According to MACE-MPA-0 (machine-learned potential), wurtzite InN (P63mc) (-2.25% biaxial strain in the (11-20) plane) has a lowest q = 0 optical phonon frequency ν_opt (minus sign if imaginary) of 88.75 cm^-1.
At the PET-OMat-S (machine-learned potential) level, Ru4GeSi3 (R3) (-3% biaxial strain parallel to (0001)) shows an energy relative to the unstrained structure of 30.30 meV/atom and an average in-plane stress (tensile positive) of -12.25 GPa.
At the PET-OMat-S (machine-learned potential) level, Ba6In5N (R-3c) (-1.2% biaxial strain parallel to (11-20)) shows a volume of 36.7 Å3/atom. In experiments on unstrained Ba6In5N (R-3c), the volume is 35.98 Å³/atom (293 K, diffraction).
At the PBE0 level, MgSn3O4 (P4mm) shows a calculated VBM–CBM gap of 2.23 eV.
At the SevenNet-0 (machine-learned potential) level, Mg5Sn2O7 (C2/m) shows a volume of 12.9 Å3/atom.
At the PET-MAD-S 1.6 (machine-learned potential) level, Cu2InGaO4 (P-3m1) (+2% biaxial strain parallel to (10-10)) shows an energy relative to the unstrained structure of 9.112 meV/atom and an average in-plane stress (tensile positive) of 5.865 GPa.
At the PBE+U level, CuPbO2 (P4mm) (at a pressure of 3 GPa) shows an average v_F of 4.087 10⁵ m/s.
According to PBEsol, MgCdZn2O4 (P3m1) has a calculated lowest direct bandgap of 0.388 eV.
According to vdW-DF-cx, Al2PAs (R3m) has a direction-averaged hole mass m_h (harmonic mean) of 0.306 m_e.
At the HSE06 level, Au2BiScO4 (P-3m1) (+0.75% biaxial strain parallel to (0001)) shows a calculated VBM–CBM gap of 2.19 eV.
According to PBEsol, InGa4AsSb4 (R3m) (+1% biaxial strain parallel to (0001)) has a mean density of states in a window of roughly ±0.2 eV centred on E_F of 0.054 states/eV per atom, an energy relative to the unstrained structure of 1.733 meV/atom and an average in-plane stress (tensile positive) of 1.043 GPa.
According to MACE-MPA-0 (machine-learned potential), Na2MgSi2O6 (R-3) (remark: without LO-TO splitting) has an ω_max(Γ) of 1020 cm^-1.
According to PET-OMat-S+D3(BJ) (machine-learned potential), Ba2SnTiO6 (Fm-3m) (+1% biaxial strain parallel to (001)) has a volume of 13.8 Å3/atom.
According to optB88-vdW, CaMgCd2Cl8 (P2/m) (+1.12% shear deformation between [010] and [100]) has a calculated VBM–CBM gap of 3.74 eV.
According to MACE-MPA-0 (machine-learned potential), In2GaP3 (I-4m2) (same cell size and shape as In2GaAs3) has a G_H of 28.34 GPa, a VRH Young's modulus of 68.73 GPa, an elastic modulus C11 of 80.71 GPa, an elastic modulus C12 of 11.26 GPa, an elastic modulus C13 of 26.61 GPa and an elastic modulus C33 of 68.59 GPa.
At the GFN1-xTB (tight binding) level, a sheet of NbSe2 (remark: without LO-TO splitting) shows an ω_max(Γ) of 267 cm^-1.
At the r2SCANh level, cubic perovskite PbTiO3 shows a calculated lowest direct bandgap of 2.626 eV.
According to SevenNet-l3i5 (machine-learned potential), Ti4Nb2C3N3 (Pm) (+0.8% biaxial strain parallel to (001)) has a volume of 10.5 Å3/atom.
At the rVV10 level, Sr2Bi2Te5 (P-3m1) shows a lowest q = 0 optical phonon frequency ν_opt (minus sign if imaginary) of -33.05 cm^-1.
According to PBEsol+D3(BJ), Pb2ZnO3 (C2/m) (same cell size and shape as Sn2ZnO3) has a calculated lowest direct bandgap of 1.324 eV.
At the PBEsol+U level, MgZnSSe (P3m1) (at a pressure of 6 GPa) shows a calculated VBM–CBM gap of 2.42 eV.
At the HSE06 level, a two-dimensional structure of P2Te2S shows a calculated lowest direct bandgap of 1.158 eV.
At the r2SCAN level, WO2 (Fm-3m) (at a pressure of 6 GPa) shows a mean density of states in a window of roughly ±0.2 eV centred on E_F of 1.489 states/eV per atom and an average v_F of 2.012 10⁵ m/s.
At the PBEsol level, InMnH3 (R3m) (remark: doubtful: the cell is unstable against strain in DFT) shows an elastic modulus C11 of 169.3 GPa, an elastic modulus C12 of 91.30 GPa, an elastic modulus C13 of 87.35 GPa, an elastic modulus C33 of 144.6 GPa and an elastic modulus C44 of 3.45 GPa.
At the SevenNet-0+D3(BJ) (machine-learned potential) level, Al2SeS (R3m) shows a lowest q = 0 optical phonon frequency ν_opt (minus sign if imaginary) of 49.02 cm^-1.
At the PBEsol level, coloradoite (HgTe) shows a compression modulus of 42 GPa. Experimentally, HgTe (F-43m) has a bulk modulus of 45.5 GPa.
According to PBEsol, HfPdGe2Si2 (C2) (at a pressure of 5 GPa) has a lattice parameter along the a axis of 4.967 angstrom, a b lattice parameter of 8.080 angstrom, a lattice constant c of 5.230 angstrom, a crystallographic density D_x of 8.764 g cm⁻³, a ⟨d_NN⟩ of 2.660 angstrom and a mean distance d_avg of the 10 nearest atoms from the Pd site of 2.751 angstrom.
At the PBE+D3(BJ) level, Al3B5N4P4 (Cm) (uniaxial strain ∥ [100]: -3%) shows a maximum first-shell bond length around aluminum of 2.389 angstrom and an avg. transverse strain ε_T of 0.524 %.
At the r2SCAN level, LaTiNO2 (Pmma) (at 15 GPa) shows a maximum first-shell bond length around oxygen of 2.013 angstrom and a ΔV/V_0 of -6.421 %.
At the HSE03 level, SrCaRu2O6 (P4/mmm) (remark: doubtful) shows a magnetization M of 0.40 μ_B/atom.
According to PET-OMat-S (machine-learned potential), CoCuAl2 (P4/mmm) (at a pressure of 7.5 GPa) has a volume of 11.9 Å3/atom.
At the GFN1-xTB (tight binding) level, Ga2PAs (Cmm2) (-1% uniaxial strain along [100]) shows an energy relative to the unstrained structure of 0.673 meV/atom and a uniaxial stress σ (positive in tension) of -0.942 GPa.